DFT results

[DFT-r2SCAN] Li3Cu [P63/mmc]: volume = 15.3 Å³/atom
[r2SCAN+rVV10] nepheline (AlNaSiO4), treated as non-magnetic: volume = 12.3 Å³/atom; vs experiment: AlNaSiO4 (P63): volume 13.09 Å³/atom (diffraction)
[DFT-r2SCAN] NiLuSi3 [Cmmm, no. 65]: volume = 15.6 Å³/atom
[DFT-PBEsol] Bi2HgSe2Cl4 [C2/m]: volume = 26.4 Å³/atom
[DFT (LDA)] Sc2AsI2 [P-3m1, no. 164]: volume = 25.8 Å³/atom
[DFT-r2SCAN] AlWTi2 [Fm-3m, no. 225]: volume = 15.9 Å³/atom
[DFT-r2SCAN] NaSiC2 [P-3m1]: volume = 17.8 Å³/atom
[DFT-r2SCAN] SrBaNa2H6 [R3, no. 146]: volume = 15.7 Å³/atom
[DFT-r2SCAN] InRhRuTi [F-43m, no. 216]: volume = 15.4 Å³/atom
[DFT-r2SCAN] Sr2Ge2SeS3 [P21, no. 4]: volume = 24.7 Å³/atom
[DFT-r2SCAN] LiMgIn2 [P4/mmm]: volume = 21.4 Å³/atom
[r2SCAN+rVV10] HgMgAsO4 [P-1, no. 2]: volume = 14.0 Å³/atom
[DFT-r2SCAN] Ni2CsSb2 [C2/m, no. 12]: volume = 27.5 Å³/atom
[DFT-r2SCAN] Al2YC2 [P63/mmc, no. 194]: volume = 12.9 Å³/atom
[r2SCAN+U] ZnMnF4 [P-4m2]: volume = 11.5 Å³/atom
[r2SCAN+rVV10] KPd2Se3 [R-3m]: volume = 24.6 Å³/atom
[r2SCAN+rVV10] TiNa4O4 [Cmcm, no. 63]: volume = 13.8 Å³/atom
[DFT-PBE] Be8Fe4Sc [I4/mmm, no. 139]: volume = 10.3 Å³/atom
[DFT-r2SCAN] TiMgCa3N4 [P-1, no. 2]: volume = 14.6 Å³/atom
[r2SCAN+rVV10] Cs2TeS2 [Cmc21]: volume = 35.6 Å³/atom
[DFT-r2SCAN] PaO2Br [Cmcm, no. 63]: volume = 22.1 Å³/atom
[DFT-r2SCAN] RbK2SeO3F [Cm, no. 8]: volume = 19.6 Å³/atom
[DFT-r2SCAN] Bi3SrTe4 [Pm-3m, no. 221]: volume = 34.8 Å³/atom
[DFT-r2SCAN] Yb2BaSiO5 [I4/mcm, no. 140]: volume = 13.6 Å³/atom
[r2SCAN+rVV10] MgLiBr3 [R-3, no. 148]: volume = 24.0 Å³/atom
[r2SCAN+rVV10] Si4O7S [R3m, no. 160]: volume = 22.7 Å³/atom
[HSE06+D3] Al2S3 [Cc, no. 9]: volume = 20.6 Å³/atom
[DFT-r2SCAN] SrAu2O2 [I41/amd]: volume = 17.5 Å³/atom
[r2SCAN+rVV10] BiYBr6 [R3, no. 146]: volume = 34.7 Å³/atom
[rev-vdW-DF2] ThSiTe [I4/mmm, no. 139]: volume = 26.4 Å³/atom
[DFT-r2SCAN] Ba5O6 [Cm, no. 8]: volume = 20.2 Å³/atom
[r2SCAN+D4] Sb2AsS2 [C2/m, no. 12]: volume = 24.7 Å³/atom; vs experiment: volume 24.04 Å³/atom (diffraction)